B5 Os1 (P6/mmm) was studied in r²SCAN, where its volume per atom equals 7.3 A^3/atom.
CoCrVO5 (C2/c) was studied in r2SCAN+U, where its crystal density equals 4.25 g/cm^3.
LiNdSe2 (P-3m1) was studied in r2SCAN+rVV10, where its E_form equals -1.86 eV atom⁻¹.
Tl2CdSnTe4 (I-42m) was studied in r2SCAN+rVV10, where its E_form equals -0.38 eV atom⁻¹.
Co2 Cs3 Fe2 O8 (P1) (transition: Curie) was studied in r2SCAN+U fit to orders, where its Curie temperature T_C in the mean-field approximation (energy-mapping method) equals 2005 K.
Within PBE, CePd3Ga2 (P6/mmm) is found to have a computed energy gap of 0.00 eV.
Within r²SCAN, Au2 Bi1 Cs2 (C2/c) is found to have a volume per atom of 40.6 A^3/atom.
Li1 Mn3 Te4 (P-3m1) was studied in r²SCAN, where its computed energy gap equals 0.00 eV.
Within r²SCAN, LiScO2 (lithium scandate) (I41/amd) is found to have an electronic dielectric permittivity ε_el (r2SCAN meta-GGA) of 3.94.
Within r²SCAN, Ca3Lu5Ni4Ge12 (Pmmm) is found to have a magnetization M of 0.00 μB/atom.
Within G0W0 from r2SCAN, before the exciton, CdAlCl4 (P-3) is found to have a computed G0W0 band gap without excitonic effects of 5.08 eV.
Within r²SCAN, Ag1 Au1 Zr6(211) (Pm-3) is found to have an E_vac − E_F of 3.60 eV.
Within r2SCAN+U+rVV10, FeCl3 (Im-3) is found to have a volume per atom of 22.8 A^3/atom. Measurements on FeCl3 (R-3) find a volume of 23.04 Å³/atom (diffraction).
Within HSE06, Cu2 I3 Rb1 (Cmcm) is found to have a computed energy gap of 3.10 eV.
Br1 Cl5 Pt3 (C2/m) was studied in r2SCAN+rVV10, where its E_form equals -0.53 eV atom⁻¹.
Within HSE06, F5 Mn1 Na1 (Immm) is found to have a computed energy gap of 3.93 eV.
Within r²SCAN, As1 Rh1 Sr1 (P213) is found to have a magnetization M of 0.00 μB/atom.
Fe1 La2 O2 S2 (Ibam) was studied in r²SCAN, where its magnetization M equals 0.00 μB/atom.
Within r2SCAN+rVV10, NaNdSe2 (R-3m) is found to have an E_form of -1.96 eV atom⁻¹.
MnFe2TcO6 (R3) was studied in r2SCAN+U, where its volume per atom equals 10.7 A^3/atom.
Fe1 O6 Ti2 (P42/mnm) (double counting: following, kelvin: 600) was studied in PBEsol+DMFT at 600 K, where its magnetic-ion contribution to the states at the poorer edge of that gap equals 41 %.
Cr1 F6 K1 V1 (P63mc) was studied in r2SCAN+U, where its E_form equals -3.02 eV atom⁻¹.
Within r2SCAN+rVV10, Br2 Pt2 Se1 (I-4m2) is found to have an E_form of -0.33 eV atom⁻¹.
LiNbO3-type FeScO3 was studied in r2SCAN linear response, Monte Carlo, where its AFM transition temperature T_N from linear-response J_ij equals 632 K. When it is measured, the Néel temperature is 545 K.
Within PBE, Ni3 S1 Se1 (R3) is found to have a crystal density of 6.65 g/cm^3, an energy relative to competing phases of 4 meV atom⁻¹, a cohesive energy per atom of 4.31 eV atom⁻¹ and a density of states at the Fermi energy of 0.43 per eV per atom.
I4 Tl1 V1 (I41/a) was studied in r2SCAN+U+rVV10, where its volume per atom equals 41.0 A^3/atom.
Within r2SCAN+U, hexagonal rubidium hexafluoromanganate(IV) (remark: the magnetic order is undecided) is found to have a magnetization M of 0.33 μB/atom.
NaAu2In (Fm-3m) was studied in r²SCAN, where its E_form equals -0.30 eV atom⁻¹.
Pt2 Si2 U1 (P4/nmm) was studied in PBEsol, where its crystal density equals 13.45 g/cm^3 and its density of states at the Fermi energy equals 2.02 per eV per atom.
Within r²SCAN, Al3 Cd1 Gd1 (I4mm) is found to have a crystal density of 5.61 g/cm^3, an energy relative to competing phases of 98 meV atom⁻¹, a cohesive energy per atom of 3.44 eV atom⁻¹ and a density of states at the Fermi energy of 0.38 per eV per atom.
NaMnMoN3 (Cc) was studied in a study of an altermagnet's splitting in HSE06 (with r2SCAN's k-mesh correction), where its HSE06 mean altermagnetic band splitting equals 0.078 eV.
Mg6 Mn1 S8 V1 (Fm-3m) was studied in PBE, where its volume per atom equals 17.5 A^3/atom.